Computed values

- NbSiC2 [P-4m2, no. 115]: DFT-r2SCAN density of states at the Fermi level 0.665 states/eV per atom, mean Fermi velocity 3.455 10⁵ m/s
- KNb4O5F [P4/mmm]: DFT-PBEsol volume 13 Å³ per atom [experiment: volume = 13.15 Å³/atom (diffraction)]
- hcp aluminium [P63/mmc, no. 194], -0.8% biaxial strain in the (0001) plane: DFT-PBE strain normal to the (0001) plane 0.160 %
- BeMgO2 [P3m1]: SevenNet-0 (machine-learned potential) (remark: without LO-TO splitting) top optical phonon 974 cm⁻¹
- SrLiMnAs2 [I-4m2, no. 119]: DFT-r2SCAN net moment 0.8 μB per atom
- vanadium hemicarbide [Fd-3m, no. 227]: DFT-r2SCAN lowest optical phonon at the zone centre (negative if imaginary) 176.8 cm⁻¹
- BiSbTe3, nanosheet, +1% biaxial strain in its plane: HSE06@PBE (remark: doubtful) electron affinity 4.3 eV
- La3Al [Pm-3m, no. 221]: DFT-PBEsol bulk modulus 43 GPa
- face-centered cubic platinum: GFN1-xTB (tight binding) volume 17 Å³ per atom [experiment: volume = 15.08 Å³/atom (diffraction)]
- In4PAs2Sb [Pm]: DFT-PBE energy of formation -0.2 eV per atom
- alpha-cristobalite silicon(IV) oxide [P41212, no. 92], at 12 GPa: DFT-PBEsol lowest optical phonon at the zone centre (negative if imaginary) 88.44 cm⁻¹, mean electronic relative permittivity 2.805 [experiment: SiO2 (P41212) at ambient pressure: electronic permittivity = 2.2 (along c)]
- Ta2NbN3 [R32, no. 155], +0.8% biaxial strain in the (10-10) plane: SevenNet-l3i5 (machine-learned potential) lowest optical phonon at the zone centre (negative if imaginary) 146.7 cm⁻¹
- CoNiAl2 [P4/mmm, no. 123], -1.2% biaxial strain in the (100) plane: DFT-PBEsol density of states within about 0.2 eV of the Fermi level 0.599 states/eV per atom, mean Fermi velocity 3.698 10⁵ m/s, energy relative to the unstrained cell 2.187 meV/atom, mean in-plane stress, positive in tension -2.297 GPa
- B1 scandium monoarsenide: SevenNet-0 (machine-learned potential) bulk modulus 80 GPa
- LaBiFe2O6 [R3, no. 146], spins alternating (0001) planes: DFT (LDA) largest spin moment on one atom 3.770 μB
- 4H-metallic silver [P63/mmc, no. 194]: DFT-r2SCAN volume 17 Å³ per atom [experiment: volume = 18.04 Å³/atom (diffraction)]